According to PET-MAD-S 1.6 (machine-learned potential), CSi3 (space group P3m1) has a C44 of 72.31 GPa, a Voigt-Reuss-Hill Poisson ratio ν_VRH of 0.238, a Vickers hardness (empirical model) of 10.95 GPa, a longitudinal sound velocity vl (polycrystalline) of 8.760 km/s, a vt (polycrystal) of 5.136 km/s and a Debye temperature ΘD from the average sound velocity of 694.5 K.

According to PBE+D3(BJ), ε-indium(II) selenide (space group P-6m2) has a C33 of 33.19 GPa, a C44 of 10.30 GPa and a Voigt-Reuss-Hill Poisson ratio ν_VRH of 0.271.

According to DFT (PBEsol), AgMo (space group Cmmm) (-1.2% isotropic strain within the (010) plane) has an a-axis lattice constant of 3.652 Å, a cell parameter along the b axis of 3.826 Å, a c-axis lattice parameter of 4.460 Å, a theoretical density of 10.86 g/cm³, an avg. NN distance rNN of 2.645 Å and a shortest Ag–neighbor distance in the first coordination shell of 2.645 Å.

According to SevenNet-0 (machine-learned potential), ZrO2 (space group P42/nmc) has a formation enthalpy of -3.33 eV atom⁻¹. In the lab, ZrO2 (phase not stated) shows a formation enthalpy of -258.2 kcal/mol (298 K).

According to DFT (PBEsol), ZnHg3MgTe5 (space group Cm) has a V/N of 33.0 A^3/atom.

According to DFT (PBEsol), TiC (titanium(IV) carbide) (space group P6_3/mmc) (-2% isotropic strain within the (10-10) plane) has a V/N of 11.6 A^3/atom. Experimentally, unstrained TiC (Fm-3m) has a volume of 10.13 Å³/atom (diffraction).

At the GFN1-xTB (tight binding) level, columbite titanium(IV) oxide (uniaxial [001] strain of +0.8%) (remark: doubtful) shows a me* of 3.97 m₀. As measured, unstrained TiO2 (anatase, I41/amd) has an electron mass of 1 m_e (single crystal).

According to DFT (PBE), Li8PbGeO8 (space group Amm2) has a formation enthalpy of -1.82 eV atom⁻¹.

According to DFT (r2SCAN), Ca6BiSiN2 (space group Fm-3m) has a theoretical density of 3.719 g/cm³, an avg. NN distance rNN of 2.616 Å, an a-axis lattice constant of 9.665 Å and a ⟨d⟩ from the Bi site to its 12 NNs of 3.417 Å.

At the DFT (PBEsol) level, MgSnGe2N4 (space group Cm) (at 20 GPa) (remark: doubtful) shows a directionally averaged hole effective mass (harmonic mean) of 0.666 m₀.

According to MACE-MPA-0 (machine-learned potential), GaAlIn3Sb5 (space group Cm) has a B0 of 44 GPa.

At the DFT (r2SCAN) level, MgO (space group Fm-3m) shows a me* of 0.35 m₀.

According to AM05, NbTa (space group P4/mmm) has a V/N of 18.0 A^3/atom.

According to PET-OMat-S (machine-learned potential), Mg8SSe4Te3 (space group P3m1) has a V/N of 29.1 A^3/atom.

According to DFT (PBEsol), ZrGeSi2O8 (space group P2/m) has a formation enthalpy of -2.57 eV atom⁻¹.

According to DFT (PBEsol), a 2D sheet of GeSe2 (germanium(IV) selenide) (biaxial in-plane strain ε = +0.8%) (remark: doubtful) has a density of electronic states g(E) within roughly 0.2 eV on either side of the Fermi level of 0.295 states/eV per atom.

According to DFT (r2SCAN), Sr3AlAs3 (space group Cmce) (-1.5% uniaxial strain along [100]) has a me* of 0.53 m₀.

According to RPBE, MnFe7 (space group Cmmm) (+1% biaxial strain in the (010) plane) has a magnetic moment of 2.00 μ_B/atom.

According to PBE+D3(BJ), NbBiC2 (space group P6_3mc) (under 2 GPa pressure) has an a-axis lattice constant of 3.437 Å, a c-axis lattice parameter of 13.85 Å, a theoretical density of 7.636 g/cm³, an avg. NN distance rNN of 2.109 Å, a shortest C–neighbor distance in the first coordination shell of 2.047 Å and a maximum first-shell bond length around carbon of 2.293 Å.

According to optB88-vdW, SnSrO2 (space group P4mm) has a me* of 0.74 m₀.

At the DFT (LDA) level, NbTi4N5 (space group R-3m) shows a V/N of 9.4 A^3/atom.

At the DFT (PBEsol) level, Cd5Se4Te (space group I-4m2) shows a calculated electronic band gap of 0.33 eV. In the lab, CdSe0.8Te0.2 (alloy, P63mc) shows a band gap of 1.56 eV (film, optical absorption).

According to DFT (r2SCAN), FeInO3 (space group R3c) (spin-unpolarized) (remark: doubtful: it includes the strain energy of another functional's geometry) has an energy difference E − E(FM start) of 472.1 meV per Fe atom.

At the DFT (PBEsol) level, Sn2Hf2S7Se (space group Cm) (uniaxial [001] strain of +1%) shows a V/N of 23.3 A^3/atom.